Simulation summary

Within PBEsol, AgAl [R-3m] is found to have a unit cell dimension a of 2.915 Å, a cell parameter along the c axis of 13.20 Å, a calculated density of 6.919 g/cm3, a mean nearest-neighbour distance of 2.769 Å, a shortest bond length from Ag to its first coordination sphere of 2.769 Å and a maximum first-shell Ag–neighbour separation r_max of 2.915 Å.

orthorhombic InGa2AlP4 [Amm2, orthorhombic] (-2% biaxial strain in the (100) plane) was studied in HSE06@PBE, where its calculated bandgap energy equals 1.91 eV.

Within WC, NbSi4C3Ge2 [P3m1] (at 3 GPa) is found to have a density of states N(E) averaged over approximately EF ± 0.2 eV of 0.373 states/eV per atom.

As measured, SnO2 (tetragonal, P42/mnm) has a band gap of 3.6 eV. SnO2 [P42/nmc] was studied in PBE, where its calculated smallest direct gap equals 1.312 eV.

Within PBEsol, tetragonal LiAgIn2S4 [I-4, tetragonal] (on the lattice of LiAgIn2Se4) is found to have a modulus of rigidity (Hill average) of 17.07 GPa, a Hill-averaged Young's modulus of 41.52 GPa, a C11 of 37.71 GPa, a C12 of 15.12 GPa and a C13 of 17.89 GPa.

cubic barium chloride [Fm-3m, cubic] (+1.5% uniaxial strain along [001], other dimensions held) was studied in LDA, where its softest optical mode frequency at q = 0 (negative if unstable) equals 138.7 cm⁻¹ and its ⟨ε∞⟩ equals 3.105.

CdI2-type platinum diselenide (at 1 GPa) was studied in TPSS, where its density of states N(E) averaged over approximately EF ± 0.2 eV equals 0.234 states/eV per atom.

Ti4C3N [Pm-3m] was studied in PET-MAD-S 1.6 (machine-learned potential) (remark: without LO-TO splitting), where its highest-frequency Γ mode without LO–TO splitting equals 593 cm⁻¹.

Within SevenNet-l3i5 (machine-learned potential), ScGaAl2O6 [R3] (R3 order with 50% unlike pairs) is found to have a ΔEf of -2.80 eV per atom.

tetragonal AlInGa2As4 [P-4m2, tetragonal] (-2.25% uniaxial strain along [110], other dimensions held) was studied in HSE06@PBE, where its calculated bandgap energy equals 1.17 eV.

tetragonal Fe2CoAu [P4/mmm, tetragonal] was studied in EAM (force field) (remark: doubtful: the cell is unstable against strain in DFT), where its C44 equals 101.3 GPa, its Poisson's ratio (Hill) equals 0.350, its polycrystalline longitudinal elastic wave velocity vl equals 4.636 km s⁻¹, its isotropic aggregate VS equals 2.229 km s⁻¹ and its Debye temperature derived from elastic moduli equals 321.9 K.

tetragonal Nb3RuCN2 [I4mm, tetragonal] was studied in r2SCAN, where its density of states N(E) averaged over approximately EF ± 0.2 eV equals 0.535 states/eV per atom.

In experiments on unstrained AgBiS2 (P-3m1), the volume is 22.79 Å³/atom (diffraction). Within CHGNet 0.3.0+D3(BJ) (machine-learned potential), AgBiS2 [R-3m] (+3.6% uniaxial strain along [11-20]) is found to have an average volume per atom of 21.3 Å³ per atom.

Within SevenNet-0 (machine-learned potential), InBAl2As4 [Pm] (-2.4% uniaxial strain along [100]) is found to have a strain energy of 2.404 meV atom⁻¹ and an applied uniaxial stress (σ > 0 for tension) of -1.361 GPa.

Within PBE, tetragonal Fe2Ni [I4/mmm, tetragonal] (-0.8% biaxial strain in the (001) plane) is found to have a unit cell dimension a of 2.469 Å, a cell parameter along the c axis of 11.17 Å, a calculated density of 8.314 g/cm3, a mean nearest-neighbour distance of 2.469 Å, a shortest bond length from Fe to its first coordination sphere of 2.469 Å and a maximum first-shell Fe–neighbour separation r_max of 2.613 Å.

Within PET-OMat-S (machine-learned potential), CuSrH3 [Pm-3m] is found to have an average volume per atom of 10.7 Å³ per atom.

Within r2SCAN, tetragonal CoGa2 [P4/mmm, tetragonal] is found to have a density of states N(E) averaged over approximately EF ± 0.2 eV of 0.371 states/eV per atom and a ⟨vF⟩ of 5.892 10⁵ m/s.

Within PBE, tetragonal Mn2Co3Ni3 [P-4m2, tetragonal] is found to have an average volume per atom of 11.1 Å³ per atom.

Within SevenNet-0 (machine-learned potential), monoclinic FeCoNi2Si8 [Cm, monoclinic] is found to have an average volume per atom of 13.1 Å³ per atom.

rhombohedral BiScAl2O6 [R3, rhombohedral] was studied in PBEsol, where its me* equals 0.61 m_0.

Within GFN1-xTB (tight binding), hexagonal TiWS2Se2 [P-6m2, hexagonal] is found to have an incompressibility of 58 GPa.

In the lab, unstrained La2O3 (Ia-3) shows a volume of 18.62 Å³/atom (diffraction). Within PBEsol, hexagonal lanthanum oxide (-0.75% uniaxial strain along [1-100]) is found to have an average volume per atom of 15.9 Å³ per atom.

rhombohedral Sc3In2N5 [R-3m, rhombohedral] (+3% biaxial strain in the (0001) plane, other dimensions held) was studied in PET-MAD-S 1.6 (machine-learned potential), where its strain energy equals 30.11 meV atom⁻¹ and its avg. in-plane stress (+ = tension) equals 12.82 GPa.

monoclinic AuAg7InBi [Pm, monoclinic] was studied in PBEsol, where its density of states N(E) averaged over approximately EF ± 0.2 eV equals 0.285 states/eV per atom.

Within GW (G0W0 from PBE), trigonal GaAlAsSb [P3m1, trigonal] (+0.8% uniaxial strain along [0001]) is found to have a calculated smallest direct gap of 0.757 eV.

orthorhombic Ni2GeSi [Pmn2_1, orthorhombic] (+0.75% uniaxial strain along [001]) was studied in PET-MAD-S 1.6 (machine-learned potential), where its strain energy equals 0.275 meV atom⁻¹ and its applied uniaxial stress (σ > 0 for tension) equals 0.918 GPa.

Within r2SCAN, trigonal Sc2GeSb2S7 [P-3m1, trigonal] (remark: doubtful: it includes the strain energy of another functional's geometry) is found to have a ΔEf of -1.01 eV per atom.

In the lab, TiCu (P4/nmm) shows a formation enthalpy of -19.2 kJ/mol, or -0.0995 eV/atom (powder, high-temperature calorimetry). Within r2SCAN, rhombohedral TiCu [R-3m, rhombohedral] (remark: doubtful: it includes the strain energy of another functional's geometry) is found to have a ΔEf of 0.16 eV per atom.

Within HSE06@PBE, trigonal B3As2Sb [P3m1, trigonal] is found to have a calculated bandgap energy of 1.29 eV.

Within PBE, tetragonal SnSrTi2O6 [P4mm, tetragonal] is found to have a me* of 0.91 m_0.

Experiment gives unstrained PbTiO3 (I4/m) a volume of 14.65 Å³/atom (293 K, diffraction). Within PBEsol, PX-phase lead titanate (+3% biaxial strain in the (001) plane) is found to have an average volume per atom of 15.1 Å³ per atom.

Mn2HfTiO6 [R3] was studied in PBE0, where its calculated bandgap energy equals 3.39 eV.